zinc blende ZnS (space group F-43m, no. 216)
functional: r2SCAN meta-GGA
volume: 19.6 Å³ per atom
observed: volume 19.84 Å³/atom (diffraction)

orthorhombic GaCl (gallium chloride) (space group Cmcm, no. 63), +1.6% uniaxial strain along [001]
functional: optB88-vdW
volume: 25.7 Å³ per atom

tetragonal LiYO2
functional: HSE06 hybrid DFT
volume: 12.7 Å³ per atom
observed: LiYO2 (P21/c): volume 12.87 Å³/atom (diffraction)

Ca9Te2Se (space group C2/m)
functional: DFT (PBEsol)
volume: 37.0 Å³ per atom